Computed values

PBE gives Cs2Sn2Cl3Br3 (P-4m2) a lattice constant a of 5.786 Å, a lattice constant c of 11.55 Å, a density of 3.649 g/cm³ and a mean distance to the nearest neighbour of 3.102 Å.
PBE predicts that RbLiTaNbO6 (R3) (on the lattice of KLiTaNbO6) has a mean electron mass of 1.27 electron masses.
PBEsol predicts that TiPdSi2 (P4/mmm) (in the unit cell of TiNiSi2) has a theoretical band gap of 0.00 eV.
PBE0@PBE gives SnHfO3 (R-3) (-1.5% biaxial strain parallel to (0001)) a theoretical smallest direct gap of 4.847 eV.
PBE gives NbTiSiGe (Pmmm) a volume of 16.0 Å³ per atom.
PBE gives Ruddlesden–Popper Li2SrNb2O7 (I4/mmm) a hole mass (harmonic mean over directions) of 1.721 m_e.
GLLB-SC predicts that GaAl5P6 (Cm) (remark: doubtful) has a mean electron mass of 0.34 electron masses.
SevenNet-l3i5 (machine-learned potential) predicts that Mg4TeSeS2 (Cm) has a bulk modulus of 44 GPa.
LDA predicts that Se (P3121) has a volume of 23.1 Å³ per atom. Experimentally, it has a volume of 27.26 Å³/atom (diffraction).
HSE06@PBE predicts that wurtzite ZnSe (P63mc) (uniaxial strain ε = +1% along [0001]) has a theoretical smallest direct gap of 2.363 eV. Measurements on unstrained ZnSe (wurtzite, P63mc) find a band gap of 2.8 eV (300 K, direct).
PBE gives V8CN (P4/mmm) a lattice constant a of 3.953 Å, a lattice constant c of 7.884 Å, a density of 5.844 g/cm³, a mean distance to the nearest neighbour of 2.132 Å, a shortest distance from C to its first shell of neighbours of 1.976 Å and a longest distance from C to its first shell of neighbours of 1.988 Å.
rev-vdW-DF2 predicts that KLiTe (P4/nmm) has a volume of 29.4 Å³ per atom. Measurements on KLiTe (P4/nmm) find a volume of 30.12 Å³/atom (diffraction).
Tersoff (force field) gives Ge3Si (R3m) (-1% biaxial strain in the (10-10) plane) (remark: without LO-TO splitting) a top optical phonon of 438 cm⁻¹.
LDA predicts that GeBi3SbS7 (P3m1) (-2% biaxial strain parallel to (0001)) has a volume of 22.7 Å³ per atom.
r2SCAN predicts that LaLuSc2O6 (P-3m1) has a hole mass (harmonic mean over directions) of 2.012 m_e.
PET-OMat-S (machine-learned potential) predicts that LuGaPAs (Pmm2) (-1.6% biaxial strain parallel to (010)) has a lowest optical phonon at the zone centre (negative if imaginary) of 51.70 cm⁻¹.
SevenNet-0 (machine-learned potential) predicts that BaSrTi2O6 (Amm2) has an energy of formation of -3.16 eV per atom.
PBE gives Hf2NbTa2C5 (Imm2) (remark: doubtful: the k-mesh, or the interpolation on it, may be too coarse) a density of states within about 0.2 eV of the Fermi level of 0.311 states/eV per atom.
LDA predicts that PdNiSi2 (P21/m) has a density of states within about 0.2 eV of the Fermi level of 0.310 states/eV per atom.
rev-vdW-DF2 gives AlBP2 (C2/m) (uniaxial strain ε = +2% along [010]) a lattice constant a of 24.02 Å, a lattice constant b of 3.446 Å, a lattice constant c of 6.009 Å, a density of 2.701 g/cm³, a mean distance to the nearest neighbour of 2.043 Å and a shortest distance from B to its first shell of neighbours of 1.765 Å.
MACE-MPA-0 (machine-learned potential) gives NbW3TiN5 (P3m1) an elastic constant C44 of 140.1 GPa, a Poisson's ratio (Hill average) of 0.307, a longitudinal speed of sound in a polycrystal of 7.174 km/s, a transverse speed of sound in a polycrystal of 3.788 km/s and an elastic Debye temperature of 585.0 K.
HSE06 gives HfNF (F-43m) (uniaxial strain ε = -2.4% along [111]) a theoretical smallest direct gap of 5.565 eV.
PBEsol gives WN (P63mc) a volume of 11.5 Å³ per atom. In the lab, WN (P-6m2) shows a volume of 10.23 Å³/atom (diffraction).
PET-OMat-S (machine-learned potential) predicts that WN2 (P63/mmc) has a volume of 9.7 Å³ per atom. As measured, WN2 (R-3m) has a volume of 13.18 Å³/atom (diffraction).